Simulation summary

Calculations on Mg2SiO4 (P-3m1) (-0.8% biaxial strain in the (0001) plane) with r²SCAN yield an atomic volume of 10.2 Å³/atom. As measured, unstrained Mg2SiO4 (Pnma) has a volume of 10.37 Å³/atom (295 K, diffraction).
With mTASK, we obtain for MnNiSe2O8 (P-3m1) (remark: not the ground state; doubtful) a CBM effective mass of 3.73 m₀.
With WC, we obtain for Cs2NaVI6 (P-3m1) a spin polarisation near the Fermi level of 100 % and a largest local spin magnetic moment μ_spin of 1.992 μB.
With Stillinger-Weber (force field), we obtain for Cd5ZnSSe5 (P3m1) (-2% equibiaxial strain in (0001)) an elastic strain energy of 8.410 meV atom⁻¹ and an average in-plane normal stress (+ tensile, − compressive) of -2.631 GPa.
Calculations on a 2D form of InSe (+1.6% uniaxial strain along the shortest lattice vector) with PBEsol+D3(BJ) yield a computed band gap Eg of 1.78 eV.
With HSE06, we obtain for CdAs2 (Pna21) a CBM effective mass of 0.18 m₀. Measurements on CdAs2 (I4122) find an electron mass of 0.2 m_e.
Calculations on Nb2FeIr3 (Cmmm) with PET-OMat-S (machine-learned potential) (remark: without LO-TO splitting) yield a highest Γ-point phonon frequency of 235 cm-1.
Calculations on SrRuCoO6 (P312) with PBEsol yield an atomic volume of 12.7 Å³/atom.
With r²SCAN, we obtain for ZrCr6Ge6 (P6/mmm) an atomic volume of 13.8 Å³/atom.
Calculations on MgZn5S4Se2 (P3m1) with G0W0+BSE yield a refractive index n at 589 nm with electron-hole interaction of 2.439.
Calculations on NbMnRhAl (F-43m) with MACE-MPA-0 (machine-learned potential) (remark: without LO-TO splitting) yield a highest Γ-point phonon frequency of 295 cm-1.
With PBEsol, we obtain for Ti5Fe4Ni (P4/mmm) a lowest Γ-point phonon frequency excluding acoustic modes (imaginary reported as negative) of 68.53 cm-1.